First-principles data

Compound; Symmetry; Case; Method; Volume [Å³ per atom]; expt.
C2SiZr; P6_3mc; -; DFT-r2SCAN; 13.4; -
vacancy-ordered double perovskite Cl6Cs2Sn; -; -2% biaxial strain parallel to (110); PET-OMAD-S (machine-learned potential); 30.0; unstrained Cl6Cs2Sn (Fm-3m): volume = 30.78 Å³/atom (diffraction)
hafnium aluminum carbide (Hf5Al2C3); R-3m; -1.2% biaxial strain parallel to (0001); DFT-PBE; 15.6; -
Hf2ZrTiO8; I-4; -1.2% biaxial strain in the (100) plane; r2SCAN+D3(BJ); 10.7; -
Zn3HgS2Se2; Cm; -; DFT-PBE; 23.5; -
Ge2Si; C2/m; -; PET-OMat-S (machine-learned potential); 22.5; -
magnesium zinc oxide (MgZn2O3); P3m1; P3m1 ordering, 33% unlike pairs; DFT-PBE; 12.3; -
sodium lithium copper oxide (NaLi2CuO2); I4mm; +3% biaxial strain parallel to (001); DFT-PBEsol; 12.0; -
hafnium tantalum carbide (HfTaC2); P4/mmm; P = 15 GPa; DFT-PBE; 11.3; -
LuInN2; P3m1; -; DFT (LDA); 15.4; -
AlSb; Pmmn; -1.6% biaxial strain in the (100) plane; DFT-PBEsol; 22.8; unstrained AlSb (F-43m): volume = 28.86 Å³/atom (diffraction)
P2S3Sn3; P-62m; -; DFT-PBEsol; 20.8; -
barium titanium zirconium oxide (Ba2TiZrO6); P4/mmm; -; rigid-ion Morse (force field); 13.8; -
Ruddlesden–Popper Cl2Co2O5Sr3; -; -; PBE+D3(BJ); 14.8; volume = 15.33 Å³/atom (diffraction)
fluorite HfH2; Fm-3m; -; PET-OMat-S (machine-learned potential); 8.8; HfH2 (I4/mmm): volume = 8.79 Å³/atom (diffraction)
Al2As3Ga4P3; P3m1; +1% uniaxial strain parallel to [11-20]; PET-OMat-S+D3(BJ) (machine-learned potential); 21.6; -
CdS2Te2Zn3; Cmm2; +1.5% uniaxial strain parallel to [001]; Stillinger-Weber (force field); 25.4; -
GeInSbTe4; I-4m2; -; DFT-r2SCAN; 31.2; -
chalcopyrite MgN2Si; I-42d; P = 2.5 GPa; LAK; 10.5; -
MnCoPt3Pd3; P-4m2; -; DFT-PBE; 14.8; -
hafnium titanium nitride (Hf2TiN3); Immm; -; PET-MAD-S 1.6 (machine-learned potential); 11.0; -
FeNiB2; Pmn21; -1.2% biaxial strain in the (001) plane; DFT-PBE; 7.8; -
Cd4SSeTe2; R3m; -; DFT-PBE; 32.0; -
312 MAX phase C2GeTi3; -; -; PET-OMat-S (machine-learned potential); 12.4; -